mackinawite (FeS): theory against experiment

Lattice constant a: experiment: 3.675 Å (mackinawite); 3.68 Å (mackinawite); 3.674 Å (tetragonal mackinawite, powder) | calculated: rVV10 3.613 Å
Debye temperature: experiment: 257 K (tetragonal anti-PbO type, single crystal, calorimetric, relaxation calorimetry); 253.7 K (single crystal, calorimetric, T^3 term of heat capacity) | calculated: r2SCAN+rVV10 294 K
Density: experiment: 4.3 g/cm³ (mackinawite, natural mineral, minor Ni, calculated from X-ray cell) | calculated: r2SCAN 3.74 g/cm³; BEEF-vdW 3.85 g/cm³; rVV10 4.454 g/cm³; r2SCAN+rVV10 3.97 g/cm³
Lattice constant c: experiment: 5.042 Å (tetragonal PbO-type, single crystal, X-ray diffraction) | calculated: rVV10 5.021 Å
Volume: experiment: 17.03 Å³/atom (298 K, diffraction); 16.98 Å³/atom (diffraction) | calculated: rVV10 16.39 Å³/atom; LDA 15.14 Å³/atom; BEEF-vdW 18.94 Å³/atom; r2SCAN 19.5 Å³/atom; r2SCAN+rVV10 18.36 Å³/atom